First-principles data

LaTi2Al20 (Fd-3m) by PBE -> longitudinal velocity of sound 7.18 km s⁻¹, transverse acoustic velocity 4.35 km s⁻¹, Θ_D 551 K
α-SnSe (Pnma) by rev-vdW-DF2 -> lattice parameter a 11.628 angstrom, unit-cell parameter b 4.193 angstrom, unit cell dimension c 4.473 angstrom [observed: a = 11.518, b = 4.162, c = 4.444 Å (orthorhombic Pnma layered, 295 K, Pnma setting, X-ray diffraction, on the paper's own axes)]
cubic double perovskite Sr2AlNbO6 by r2SCAN+D4 -> lattice parameter a 7.772 angstrom [observed: a = 7.779 Å (295 K, X-ray powder diffraction)]
LuAg2 (I4/mmm) by PBE -> mean atomic volume 20.7 Å³/atom
orthorhombic GdFeO3 by LDA -> lattice parameter a 5.382 angstrom, unit-cell parameter b 7.308 angstrom, unit cell dimension c 5.090 angstrom [observed: a = 5.346, b = 5.6, c = 7.662 Å (orthorhombic perovskite, 293 K, Pbnm setting, powder XRD, on the paper's own axes)]
VCo3 (P63/mmc) by vdW-DF3-opt2 -> magnetic moment 0.00 μB/atom
Cs3As (P63cm), cell and ions relaxed in r2SCAN+rVV10 by DD-r2SCANH with spin-orbit coupling -> computed direct band gap 1.01 eV
brucite Mg(OH)2 (P-3m1) by PBEsol -> B_0 56 GPa [observed: bulk modulus = 39.6 GPa (brucite (CdI2-type, trigonal), 300 K, synchrotron powder X-ray diffraction under pressure)]
TaFe2 (P63/mmc) by HSEsol -> mean atomic volume 13.7 Å³/atom
ferroelectric NaNO2, structure relaxed at the r²SCAN level by AFQMC (remark: in a supercell of 12 atoms, carried to the infinite crystal by the RPA) -> mean atomic volume 12.9 Å³/atom [observed: volume = 13.92 Å³/atom (diffraction)]
NaBrO3 (P213) by PBE+D3 -> electronic part of the relative permittivity (ε_el) 2.82
geversite (PtSb2) by HSE06 -> formation energy -0.61 eV/atom [observed: formation enthalpy = -159.6 kJ/mol (powder, high-temperature direct synthesis calorimetry)]
NZP-type RbTi2(PO4)3 by MS2 -> formation energy -2.66 eV/atom
BaFeF4 (Cmc21) by PBE -> formation energy -2.90 eV/atom
monoclinic Ba2TiO4 by optB88-vdW -> lattice parameter a 6.146 angstrom, unit-cell parameter b 7.686 angstrom, unit cell dimension c 11.868 angstrom, angle between the a and c axes 117.49 °
KSb (P21/c) by r2SCAN+D3 -> formation energy -0.58 eV/atom [observed: formation enthalpy = -83 kJ/mol, or -0.43 eV/atom (298 K, thermochemical tables)]
hcp Zn (P63/mmc) by vdW-DF2 (remark: it relaxed far from the starting structure; without LO-TO splitting) -> maximum zone-center phonon frequency (no LO-TO splitting) 51 1/cm [observed: highest zone-centre phonon = 4.57 THz (hcp, 80 K, Γ3+ mode)]
NaCl-type YbTe by rVV10 -> B_0 41 GPa [observed: bulk modulus = 46 GPa (298 K)]
GdPd (Cmcm) by BEEF-vdW -> lattice parameter a 3.816 angstrom, unit-cell parameter b 10.879 angstrom, unit cell dimension c 4.602 angstrom [observed: a = 3.736, b = 10.55, c = 4.548 Å (diffraction, on the paper's own axes)]
L21 Co2MnSn by vdW-DF2 -> μ_spin(Co) 1.00 μB, μ_spin(Mn) 3.20 μB [observed: ordered moment = 0.75 μB (L2_1, for Co), ordered moment = 4 μB (L2_1, for Mn)]
NaCl-type YbP by PBEsol -> elastic stiffness coefficient c33 191 GPa, elastic stiffness coefficient c44 26.2 GPa, elastic stiffness coefficient c66 26.2 GPa [observed: C44 = 62 GPa (NaCl structure, single crystal, Brillouin scattering)]
olivine-type BeAl2O4 by PBEsol, at 300 K with vibrations, on the crystal relaxed again in that -> mean atomic volume 8.3 Å³/atom [observed: volume = 8.16 Å³/atom (diffraction)]
CeSn3 (Pm-3m) by vdW-DF3-opt2 -> elastic stiffness coefficient c33 93.1 GPa, elastic stiffness coefficient c44 45.6 GPa, elastic stiffness coefficient c66 45.6 GPa
C15 LuRh2 (Fd-3m) by RPBE -> lattice parameter a 7.533 angstrom [observed: a = 7.404 Å (C15)]
Sr5Nb4O15 (P-3c1) by r2SCAN+D3 -> ε_s 55.0 [observed: static permittivity = 40 (polycrystal, 93% dense, microwave resonator)]
rock-salt KF by r2SCAN+D3 -> highest zone-centre mode frequency (LO/TO splitting included) 332 1/cm, LO(Γ) frequency 332 1/cm [observed: zone-centre LO phonon = 326 cm⁻¹ (cubic)]
Na2Te (Fm-3m) by r2SCANh -> computed energy gap 3.13 eV
cubic SrTiO3 (Pm-3m) by HSEsol -> computed energy gap 3.35 eV [observed: band gap = 3.2 eV (cubic perovskite)]
magnesite (MgCO3) by B3LYP -> electronic part of the relative permittivity (ε_el) 2.59
CrOCl (Pmmn) by PBE0 -> computed energy gap 4.19 eV [observed: band gap = 3.2 eV]
rock-salt PbTe (Fm-3m), on the r2SCAN+rVV10 structure by G0W0@r2SCAN, plus r2SCAN's shift by spin-orbit coupling -> computed energy gap 0.30 eV [observed: band gap = 0.3 eV (298 K)]
brown phase BaNd2CuO5 by r2SCAN (remark: 4f moments left out) -> μ_spin(Cu) 0.61 μB